Ga3AsSb2 (space group Imm2), cell parameters taken from In3AsSb2 by PET-MAD-S 1.6 (machine-learned potential) (remark: without LO-TO splitting) => highest-frequency Γ mode without LO–TO splitting 191 1/cm
RbMnBr3 (space group P63/mmc), spins alternating (0001) planes by PBE => density ρ 3.867 g/cm^3, mean NN distance 2.914 angstrom [measured: RbMnBr3 (CsNiCl3 type, P63/mmc): density 3.98 g/cm³ (298 K, pycnometry)]
Sr3AsSb (space group Pm-3m), at 2 GPa by GW (G0W0@PBEsol) => computed E_gap 0.74 eV
Sr2TiRuO6 (space group I4/m), -0.5% biaxial strain in the (001) plane by PBE => εzz (z normal to the (001) plane) 0.372 %
HfSi2O6 (space group C222) by PBE => average electron effective mass 0.58 m_0
ordered Hf0.5Ti0.5O2 (space group Pc), +2.4% [010] uniaxial strain by GLLB-SC => computed direct band gap 5.061 eV
SrTi2ZrO6 (space group P4/mmm), at a pressure of 12 GPa by PBE (remark: doubtful) => magnetic moment 0.00 μB per atom
TiZr5N6 (space group P-6m2) by r2SCAN => N(E) within ~0.4 eV of EF 0.286 states/eV per atom
coesite (SiO2) by r2SCAN (remark: doubtful: it includes the strain energy of another functional's geometry) => formation energy -3.04 eV atom⁻¹ [measured: formation enthalpy -216.4 kcal/mol (coesite)]
ordered Sr0.5Ca0.5SnO3 (space group Imm2) by TASK (remark: doubtful) => mh* (harmonic average over directions) 1.924 m_0
NaBiS2 (space group I4_1/amd) by PBEsol => computed direct band gap 0.910 eV [measured: NaBiS2 (alloy, Fm-3m): band gap 1.4 eV (nanostructure, optical absorption)]
ordered Hf0.75Zr0.25S1.25Se0.75 (space group Pm), +1.5% [100] uniaxial strain by LDA => volume 21.7 Å3/atom